| Crystal | Space group | Case | Theory | Remark | Result | expt. |
|---|---|---|---|---|---|---|
| LaSeH | P-6m2 | - | evGW0@PBEsol | - | theoretical band gap 3.29 eV | - |
| Si₂SO₃ | C2 | C2 ordered phase, 38% dissimilar pairs | HSE06 | - | theoretical band gap 5.98 eV | - |
| Ta₇Co₆ μ phase | - | - | r²SCAN | doubtful: it includes the strain energy of another functional's geometry | energy of formation -0.15 eV per atom | - |
| Hf₂S | P6₃/mmc | - | HSE06 | - | density of states within about 0.2 eV of the Fermi level 0.319 states/eV per atom | - |
| CuCoBr₂I₂ | P1 | - | r2SCAN+rVV10 | - | density of states within about 0.4 eV of the Fermi level 0.839 states/eV per atom; largest spin moment on one atom 2.508 μB | - |
| HgIn₂PbI₃Cl | P1̄ | P1 ordered phase, 47% dissimilar pairs | MACE-MPA-0 (machine-learned potential) | - | energy of formation -0.68 eV per atom | - |
| GaLuO3 | R3m | - | LDA | - | theoretical band gap 1.28 eV | - |
| Mo2NbSnS8 | Amm2 | - | rVV10 | - | volume 20.4 Å³ per atom | - |
| KAsHf₂O₆ | Amm2 | under 9 GPa | r²SCAN | - | longest distance from O to its first shell of neighbours 2.199 Å; change in volume -5.152 % | - |
| In₂AlP₂As | P3m1 | - | PET-OMat-S (machine-learned potential) | - | volume 25.4 Å³ per atom | - |
| MgPd₃Cu₂ | P3̄m1 | under biaxial strain of +4.5% in the (101̄0) plane | r²SCAN | doubtful: the k-mesh, or the interpolation on it, may be too coarse | density of states within about 0.2 eV of the Fermi level 0.222 states/eV per atom | - |
| La₂MnCo₃P₄ | P4̄m2 | - | GGA-PBEsol | - | theoretical band gap 0.00 eV | - |
| β-BaB₂O₄ | - | - | GGA-PBEsol | - | theoretical smallest direct gap 4.932 eV | - |
| Pt₂AgCu₂In | P3m1 | - | SevenNet-0 (machine-learned potential) | without LO-TO splitting | top optical phonon 168 cm⁻¹ | - |
| cubic perovskite KNbO₃ | - | - | SCAN | - | theoretical smallest direct gap 2.622 eV | - |
| HfSeHBr | R3m | - | rev-vdW-DF2 | - | volume 18.6 Å³ per atom | - |
| Ti₅In₂ | C2/m | uniaxial strain ∥ [001]: -3% | GGA-PBEsol | - | theoretical band gap 0.00 eV | - |
| ZrTi₂NbN₄ | R3m | - | TPSS | doubtful: it includes the strain energy of another functional's geometry | energy of formation -1.57 eV per atom | - |
| MgCd2Te3 | C2 | +1.5% shear strain between [100] and [010] | optB88-vdW | - | theoretical smallest direct gap 0.840 eV | - |
| CdInN | P4/nmm | - | r2SCAN+rVV10 | - | energy of formation 0.33 eV per atom | - |
| chalcopyrite AgAlS₂ | - | under 3 GPa | vdW-DF-cx | - | volume 20.5 Å³ per atom | AgAlS2 (I-42d) at ambient pressure: volume 20.80 Å³/atom (diffraction) |
| ordered Ta₀.₇₅Nb₀.₂₅C | Fmm2 | - | PET-OMat-S (machine-learned potential) | - | shear modulus (Hill average) 115.7 GPa; Young's modulus (Hill average) 303.9 GPa; Poisson's ratio (Hill average) 0.314; longitudinal speed of sound in a polycrystal 5.913 km/s; transverse speed of sound in a polycrystal 3.080 km/s; elastic Debye temperature 452.8 K | - |
| Bi2O2S | Pnnm | at 6 GPa | LDA | - | theoretical band gap 0.77 eV | - |
| ordered Sc₀.₄In₀.₂Ga₀.₄N | R3m | - | MACE-MPA-0 (machine-learned potential) | - | energy of formation -0.69 eV per atom | - |
| MnCo3Ni2 | Amm2 | - | HSE06 | - | density of states within about 0.2 eV of the Fermi level 0.260 states/eV per atom; spin polarisation near the Fermi level -27.84 %; largest spin moment on one atom 3.654 μB | - |
| C4H12Br4FeP | F-43m | at 2 GPa | rVV10 | - | net moment 0.23 μB per atom | - |
| Hf₅Se₃S | Cm | - | optB88-vdW | doubtful: it includes the strain energy of another functional's geometry | energy of formation -1.03 eV per atom | - |
| La₂Ni₄InSi₃ | P4̄m2 | - | CHGNet 0.3.0 (machine-learned potential) | - | volume 17.2 Å³ per atom | - |
| ordered LuAs₀.₁₂₅P₀.₃₇₅Sb₀.₅ | I4/mmm | constrained to the Sc₈AsP₃Sb₄ lattice | r²SCAN | - | mean distance to the nearest neighbour 2.809 Å; mean distance from the Lu site to its 6 nearest neighbours 2.820 Å | - |
| Mn3Fe6Co2Ni4 | P-1 | - | GGA-PBEsol | doubtful | density of states within about 0.4 eV of the Fermi level 1.304 states/eV per atom; spin polarisation near the Fermi level -17.19 %; largest spin moment on one atom 1.570 μB | - |
| Fe₃Pt | P4/mmm | - | PET-OMat-S (machine-learned potential) | - | volume 12.9 Å³ per atom | Fe3Pt (Pm-3m): volume 14.49 Å³/atom (diffraction) |
| Ag₂CdSnSSe₃ | Cm | - | r²SCAN | - | lattice constant a 8.349 Å; lattice constant b 8.453 Å; lattice constant c 7.409 Å; density 5.486 g/cm³; mean distance to the nearest neighbour 2.520 Å | - |